Calculated properties

1. Sn2GeSiO8 [No. 35], +2% (001) biaxial strain, out-of-plane dimension fixed: HSE06@PBE calculated lowest direct bandgap 2.607 eV
2. Ga3Al2AsSb4 [No. 44], +2.25% shear deformation between [100] and [001]: PBE0 calculated lowest direct bandgap 1.591 eV
3. thallium bismuth sulfide (TlBiS2) [No. 166], (0001) biaxial strain, ε = -0.75%: PBE calculated lowest direct bandgap 0.541 eV; vs experiment: unstrained TlBiS2 (R-3m): band gap 0.4 eV
4. CaHBr [P63/mmc]: WC calculated lowest direct bandgap 3.399 eV
5. ordered Zr0.5Ti0.5O2 [No. 65], (100) biaxial strain, ε = +1.6%: LDA calculated lowest direct bandgap 2.169 eV; vs experiment: unstrained Zr0.5Ti0.5O2 (alloy, Pbcn): band gap 3.65 eV (diffuse reflectance at room temperature)
6. InGaAl2N4 [P-6m2], at 2 GPa: PBEsol calculated lowest direct bandgap 1.788 eV
7. HfSnSeS3, atomically thin sheet, uniaxial strain of -0.8% in the sheet plane, transverse to the shortest primitive vector: revPBE calculated lowest direct bandgap 0.280 eV
8. ZrSi2O6 [No. 21], constrained to the GeSi2O6 lattice: PBE calculated lowest direct bandgap 4.742 eV
9. ordered GaP0.5As0.5 [No. 31], (001) biaxial strain, ε = -1%: HSE06@PBE calculated lowest direct bandgap 2.041 eV; vs experiment: GaP0.5As0.5 (alloy, F-43m): smallest direct gap 2.04 eV (polycrystal, 1e+17 carriers per cm³, 300 K, electroreflectance)
10. Rb2KAsF6 [No. 225], +2.25% shear deformation between [001] and [110]: PBEsol calculated lowest direct bandgap 4.461 eV
11. lithium scandium niobium nitride (Li4ScNbN4) [No. 10], uniaxially strained by -3% along [100], zero transverse strain: PBE calculated lowest direct bandgap 1.068 eV
12. wurtzite AlN, +1% strain applied along the [0001] axis: HSE06@PBE calculated lowest direct bandgap 5.536 eV; vs experiment: unstrained AlN (hexagonal, P63mc): band gap 5.9 eV (293 K)
13. Cs2Zn2Cl3Br3 [No. 187], (10-10) biaxial strain, ε = +2.4%: PBEsol calculated lowest direct bandgap 3.266 eV
14. Cd3SiO5 [No. 129]: HSE06@PBE calculated lowest direct bandgap 2.342 eV
15. SbSBr [No. 62], (001) biaxial strain, ε = +2.25%: PBE+D4 calculated lowest direct bandgap 1.754 eV; vs experiment: unstrained SbSBr (Pnma): optical gap 2.22 eV (optical absorption)
16. potassium copper zirconium sulfide (KCuZrS3) [No. 63], +2% (100) biaxial strain, out-of-plane dimension fixed: PBE calculated lowest direct bandgap 0.572 eV; vs experiment: KCuZrS3 (Cmcm): optical gap 1.4 eV (at an unstated temperature, by diffuse reflectance, on a powder)